Calculated properties

We ran vdW-DF3-opt1 on Ca2O4Sn in Pbam, #55 (at a pressure of 6 GPa) and found that its calculated smallest direct gap is 3.021 eV. Experiment gives Ca2O4Sn (Pbam) at ambient pressure a band gap of 5.05 eV.
We ran HSE06 on Li2O3Pt in C2/m, #12 and found that its calculated smallest direct gap is 3.808 eV. In the lab, it shows a band gap of 2.3 eV (UV-visible reflectance).
When Cs2O8PbSe2 in R-3m, #166 (lattice parameters set to Rb2PbSe2O8 values) is calculated with DD-RSH-CAM, the calculated smallest direct gap is 7.307 eV.
When As2GaIn4P3 in R3m, #160 (uniaxial [11-20] strain of -1.5%) is calculated with HSE06, the calculated smallest direct gap is 0.662 eV.
When Zn2SiO4 in I-42m (+1% uniaxial strain along [001], other dimensions held) is calculated with HSE06, the calculated smallest direct gap is 5.124 eV. In experiments on unstrained Zn2SiO4 (willemite, R-3), the band gap is 5.4 eV.
When O4Sn3Zn in Amm2, #38 ((001) biaxial strain, ε = -3%) is calculated with LDA+U, the calculated smallest direct gap is 1.898 eV.
We ran r²SCAN+D4 on CsCuSe in Cmcm, #63 (uniaxial [100] strain of +2.4%) and found that its calculated smallest direct gap is 1.791 eV.
When Ga4LuN5 in I4/m, #87 is calculated with r2SCAN, the calculated smallest direct gap is 1.985 eV.